formula, space group, case, method, volume per atom [Å^3/atom], experiment
rhombohedral ordered AlAs0.375Sb0.625, R3m, -, r²SCAN, 27.0, -
monoclinic V2MoO8, C2/m, P = 8 GPa, PET-OMAD-S (machine-learned potential), 11.9, V2MoO8 (Cmm2) at ambient pressure: volume = 13.18 Å³/atom (diffraction)
monoclinic NbMoCu2Al4, C2, -, r²SCAN, 14.6, -
MgHgZn2Te4, Amm2, -1% biaxial strain in the (010) plane, HSE, 31.3, -
triclinic Li2SnI4, P-1, P-1 ordering, GGA-PBEsol, 32.2, -
trigonal Nb3TiSi2Sn2, P3m1, -, r²SCAN, 19.1, -
Zr2WC2, P4/mbm, -, r2SCAN+SOC, 13.0, -
cubic ordered Zr0.75Ti0.25O2, P-43m, +1.2% (001) biaxial strain, rigid-ion Morse (force field), 11.3, -
Mg2AgAlTe4, I-42m, -, HSE, 32.3, -
tetragonal RhPt2Cu4Ni, I4/mmm, -1.5% (001) biaxial strain, GGA-PBEsol, 12.4, -
NaIBr2, R-3m, -, r²SCAN, 37.2, -
trigonal In3Ga2BSb6, P3m1, -, r²SCAN, 30.3, -
Sn2Si5C6Ge, R3m, at 7.5 GPa, GGA-PBEsol, 12.5, -
monoclinic FeSeO, P2_1/c, P = 20 GPa, SOGGA, 10.6, -
trigonal ordered PbSe0.8Te0.2, P3m1, -, GGA-PBEsol, 36.4, -
FeIr2Ga3, P4/mmm, -, HSE, 13.0, -